NdRh6Ge4 (P-6m2): theory against experiment

Lattice constant c
- calculated, r2SCAN: 3.864 Å
- measured: 3.837 Å (single crystal, single-crystal X-ray diffraction)

Lattice constant a
- calculated, r2SCAN: 7.164 Å
- measured: 7.144 Å (single crystal, single-crystal X-ray diffraction)